r2SCAN meta-GGA predicts that yttrium monoselenide (P63mc) has a V/N of 31.8 Å3/atom. In experiments on YSe (Fm-3m), the volume is 23.76 Å³/atom (diffraction).
GGA-PBEsol gives Zr5Al3 (I4/mcm) ([001] axis strained uniaxially by -1.5%) a V/N of 19.9 Å3/atom.
PET-MAD-S 1.6 (machine-learned potential) gives Fr2NaLiSe2 (P-4m2) a V/N of 32.7 Å3/atom.
r2SCAN meta-GGA gives MoRu4Al3 (Cmmm) (Cmmm order with 33% unlike pairs) a V/N of 13.7 Å3/atom.
r2SCAN meta-GGA predicts that WNi2Si3 (Pmc21) has a V/N of 12.8 Å3/atom.
r2SCAN meta-GGA gives spinel MgTi2O4 ([111] axis strained uniaxially by -1.2%) a V/N of 10.8 Å3/atom.
PET-OMat-S (machine-learned potential) gives LaInS2 (R-3m) (+3% biaxial strain parallel to (0001)) a V/N of 30.1 Å3/atom.
Stillinger-Weber (force field) gives Zn8S5Se2Te (P3m1) (+0.75% biaxial strain parallel to (0001)) a V/N of 22.0 Å3/atom.
GGA-PBEsol predicts that UMn2Ge2 (I4/mmm) (+2.4% biaxial strain parallel to (001)) has a V/N of 16.2 Å3/atom. Experimentally, unstrained UMn2Ge2 (I4/mmm) has a volume of 17.12 Å³/atom (diffraction).
GGA-PBEsol predicts that TaNbCo2Si4 (P-4m2) has a V/N of 13.1 Å3/atom.
rVV10 gives IrSBr (Pmmn) a V/N of 22.6 Å3/atom.
GGA-PBEsol predicts that AgZn2GaO4 (I-42m) has a V/N of 12.6 Å3/atom.
HSE06 hybrid DFT gives Sc4Ni3In (R-3m) a V/N of 17.4 Å3/atom.
MACE-MPA-0+D3(BJ) (machine-learned potential) gives CaSi2O5 (Cmcm) a V/N of 12.7 Å3/atom. Experimentally, CaSi2O5 (C2/c) has a volume of 10.00 Å³/atom (diffraction).
SevenNet-l3i5 (machine-learned potential) gives hcp lanthanum metal a V/N of 37.3 Å3/atom. Experimentally, La (Fm-3m) has a volume of 37.03 Å³/atom (diffraction).
GGA-PBEsol gives MoWCoNi2Si4 (C2) a V/N of 13.8 Å3/atom.
r2SCAN meta-GGA gives barium zinc oxide (P3121) (-2.4% biaxial strain parallel to (10-10)) a V/N of 16.5 Å3/atom. Experimentally, unstrained BaZnO2 (P3121) has a volume of 16.84 Å³/atom (diffraction).
MACE-MPA-0 (machine-learned potential) gives Hf2Co3Si (P63/mmc) a V/N of 13.7 Å3/atom.
DFT-LDA predicts that molybdenum(IV) sulfide (P63mc) has a V/N of 16.4 Å3/atom. In experiments on MoS2 (R3m), the volume is 17.61 Å³/atom (diffraction).
GGA-PBEsol predicts that Cs4K2SbP (P-6m2) has a V/N of 44.4 Å3/atom.
r2SCAN+rVV10 gives CoRuBr6 (C2/m) a V/N of 25.8 Å3/atom.
SCAN gives HfPtGe (P-62m) a V/N of 16.4 Å3/atom.
HSE06+D3 gives C6F4I2 (P21/c) a V/N of 18.7 Å3/atom. As measured, it has a volume of 17.39 Å³/atom (180 K, diffraction).
N12 predicts that Sc3GeN (Pm-3m) (at 3 GPa) has a V/N of 15.5 Å3/atom.